Computed values

Compound; Space group; Case; Functional; Remark; Result; expt.
ZrTiSb; P4/nmm; -; r2SCAN meta-GGA; -; "resistivity from phonons at 300 K (in the basal plane) 21.19 μΩ cm; resistivity from phonons at 300 K (along c) 57.35 μΩ cm; electron-phonon coupling constant λ 0.293; electrons' mean free path at 300 K 6.695 nm"; -
Sn3Ge2C; I-4m2; [001] axis strained uniaxially by -1%; GGA-PBEsol; -; lowest optical phonon at the zone centre (negative if imaginary) 43.38 cm⁻¹; -
Ti2Ta5Hf; I4/mmm; -; HSE06 hybrid DFT; -; lowest optical phonon at the zone centre (negative if imaginary) -108.7 cm⁻¹; -
PbMg3TeSSe2; Cm; -; GGA-PBEsol; -; formation energy -0.9 eV per atom; -
ordered NbAs0.25P0.75; Pmm2; -; HSE06 hybrid DFT; -; "density of states within about 0.2 eV of the Fermi level 0.098 states/eV per atom; shear modulus (Hill average) 113.5 GPa; Young's modulus (Hill average) 286.7 GPa; Poisson's ratio (Hill average) 0.263; longitudinal speed of sound in a polycrystal 7.110 km/s; transverse speed of sound in a polycrystal 4.033 km/s"; -
KMg2Cd2Sb3; R-3m; -; GGA-PBEsol; without LO-TO splitting; highest zone-center phonon frequency 295 cm⁻¹; -
ordered Sc0.25Al0.75N; Pm; (100)-plane biaxial strain: +2%; PET-OMat-S+D3(BJ) (machine-learned potential); -; volume 11 Å³ per atom; -
Lu2IrNi3; R-3m; -; TM; -; density of states within about 0.2 eV of the Fermi level 0.916 states/eV per atom; -
hexagonal ZnTe; P63mc; -; M08-SO; -; calculated band gap 3.7 eV; ZnTe (P63mc): band gap = 2.3 eV (nanostructure, micro-photoluminescence of single nanowires at room temperature)
BaSrLuBiO6; F-43m; -; BLYP+D3; -; formation energy -2.6 eV per atom; -
Pt3Se4Te2; P3m1; 0.5 GPa; r2SCAN+D3(BJ); -; lowest optical phonon at the zone centre (negative if imaginary) 32.33 cm⁻¹; -
ZnS; P3m1; +2% biaxial strain in the (11-20) plane; GGA-PBEsol; -; volume 20 Å³ per atom; unstrained ZnS (16-layer polytype, P63mc): volume = 19.78 Å³/atom (diffraction)